Simulation summary

TaCo (space group Immm) by r2SCAN => compression modulus 247 GPa
Sc4SeS4 (space group C2/m) by PET-MAD-S 1.6 (machine-learned potential) => compression modulus 68 GPa
A15 Nb3Sn (space group Pm-3n) by PET-OMat-S (machine-learned potential) (remark: doubtful: the cell is unstable against strain in DFT) => compression modulus 149 GPa; vs observed: bulk modulus 160 GPa (300 K)
LaIr2Zn2 (space group I4/mmm) by MACE-MPA-0 (machine-learned potential) => compression modulus 102 GPa
PtNi2In4 (space group R-3m) by SevenNet-l3i5 (machine-learned potential) => compression modulus 94 GPa
ZrRuFeGe (space group F-43m) by optPBE-vdW => compression modulus 190 GPa
Zr2Sn2S7Se (space group P3m1) by rVV10 => compression modulus 37 GPa
CsCl-type UAs by SevenNet-l3i5 (machine-learned potential) => compression modulus 101 GPa; vs observed: bulk modulus 121.6 GPa (8-coordinate, high-pressure phase)
Nb6Mg3Ag (space group Amm2) by r2SCAN => compression modulus 94 GPa
Al13C2 (space group R-3m) by HSE06 => compression modulus 72 GPa
FeAlO4 (space group I41md) by CHGNet 0.3.0 (machine-learned potential) => compression modulus 128 GPa
Sr3PtAl2InPb2 (space group Amm2) by PET-OMAD-S (machine-learned potential) => compression modulus 46 GPa